Calculated properties

Cd<sub>2</sub>Mg<sub>3</sub>Sr [No. 191] | TPSS | DOS near E<sub>F</sub> (about ±0.2 eV) 0.534 states/eV per atom
Pd<sub>3</sub>AgCa<sub>8</sub> [No. 89] | r2SCAN+D3(BJ)-ATM | heat of formation -0.43 eV atom⁻¹
Al<sub>2</sub>GaAs<sub>3</sub> [No. 156], +1.6% biaxial strain in the (11-20) plane | HSE06 | calculated bandgap 1.73 eV
BiInO<sub>4</sub> [No. 65] | PET-OMAD-S (machine-learned potential) (remark: without LO-TO splitting) | highest-frequency Γ mode without LO–TO splitting 646 cm⁻¹
In<sub>4</sub>NAs<sub>3</sub> [No. 160], -1.6% biaxial strain in the (0001) plane | PET-OMat-S (machine-learned potential) | total energy per atom referenced to zero strain 4.628 meV atom⁻¹ | mean in-plane stress σ<sub>∥</sub> (positive = tensile) -1.777 GPa
CdMg<sub>5</sub>O<sub>6</sub> [No. 123], on the lattice of Mg5ZnO6 | HSE06 | calculated direct band gap 5.268 eV
ringwoodite (dimagnesium silicate), +3% uniaxial strain along [111], other dimensions held | rigid-ion Morse (force field) | total energy per atom referenced to zero strain 8.433 meV atom⁻¹ | uniaxial stress (tension positive) 9.074 GPa
VGaFe2 [P4/mmm] | HSE06 | heat of formation 0.26 eV atom⁻¹
In2O3 [P63/mmc], at 6 GPa | PBEsol (remark: without LO-TO splitting) | highest-frequency Γ mode without LO–TO splitting 631 cm⁻¹ [measured: In2O3 (cubic bixbyite, Ia-3) at ambient pressure: highest zone-centre phonon 628 cm⁻¹ (powder, 300 K, Raman scattering)]
RhCuScSi<sub>2</sub> [No. 22] | RPA@r2SCAN | mixing energy relative to ScRh<sub>2</sub>Si<sub>2</sub> and ScCu<sub>2</sub>Si<sub>2</sub> in the I4/mmm structure 54.90 meV atom⁻¹
Au3AlRh2S6 [C2/m] | MGGAC | directional harmonic mean hole mass ⟨1/m<sub>h</sub>*⟩⁻¹ 0.929 mₑ
Cu<sub>3</sub>Ru [No. 139] | r2SCAN | ab-plane electron-phonon resistivity at 300 K 29.61 uOhm cm | phonon-limited electrical resistivity ρ<sub>c</sub> at 300 K 20.87 uOhm cm | λ<sub>e</sub>-ph 0.202 | 300 K electron mean free path 5.258 nm
GaNiHf<sub>4</sub> [No. 97] | PBEsol | c-axis resistivity–mean free path product 9.269 10⁻¹⁶ Ω m² | Poisson's ratio (Hill) 0.399 | longitudinal sound velocity v<sub>l</sub> (polycrystalline) 3.655 km/s | polycrystalline transverse sound velocity 1.501 km/s | θ<sub>D</sub> from elastic constants 192.5 K
Ag<sub>3</sub>ScAs<sub>2</sub>O<sub>8</sub> [No. 12], +3% uniaxial strain along [010], other dimensions held | PBEsol (remark: without LO-TO splitting) | highest-frequency Γ mode without LO–TO splitting 805 cm⁻¹
Au<sub>3</sub>RbS<sub>2</sub> [No. 164] | PBEsol | bulk modulus K 14 GPa
Al<sub>6</sub>Zn<sub>2</sub>Rh [No. 189] | HISS | cell volume per atom 15.3 Å³/atom
Cu<sub>3</sub>Ni<sub>2</sub>Pt [No. 187] | EAM (force field) | lowest zone-center optical phonon frequency (negative if imaginary) 41.68 cm⁻¹
Hf4InGa [C2/m] | MACE-MPA-0 (machine-learned potential) | lowest zone-center optical phonon frequency (negative if imaginary) 38.90 cm⁻¹
GaLa<sub>3</sub>Mg<sub>2</sub> [No. 65] | PBEsol | lowest zone-center optical phonon frequency (negative if imaginary) 17.75 cm⁻¹ | λ<sub>e</sub>-ph 0.839 | 300 K electron mean free path 1.787 nm
ScAu<sub>2</sub>F<sub>5</sub> [No. 71], at 6 GPa | LDA | DOS near E<sub>F</sub> (about ±0.2 eV) 0.303 states/eV per atom
dibismuth tetroxide (BiO<sub>2</sub>) [No. 15], +1% uniaxial strain along [001] | HSE06 | calculated direct band gap 2.308 eV | total energy per atom referenced to zero strain -0.259 meV atom⁻¹ | uniaxial stress (tension positive) 1.339 GPa [measured: unstrained BiO2 (C2/c): optical gap 2.0 eV (at an unstated temperature)]
MoTiS<sub>3</sub>Se [No. 156], +1.5% uniaxial strain along [11-20] | r2SCAN+D3(BJ) | DOS near E<sub>F</sub> (about ±0.2 eV) 0.357 states/eV per atom | total energy per atom referenced to zero strain 2.141 meV atom⁻¹ | uniaxial stress (tension positive) 2.348 GPa
Al<sub>2</sub>Ca<sub>3</sub>Te<sub>6</sub> [No. 146], -3% biaxial strain in the (0001) plane | PBEsol | total energy per atom referenced to zero strain 11.11 meV atom⁻¹ | mean in-plane stress σ<sub>∥</sub> (positive = tensile) -1.695 GPa
stannic sulfide (SnS<sub>2</sub>) [No. 227], -2.4% uniaxial strain along [001] | GLLB-SC | calculated direct band gap 2.396 eV [measured: unstrained SnS2 (P-3m1): smallest direct gap 2.88 eV (optical measurement)]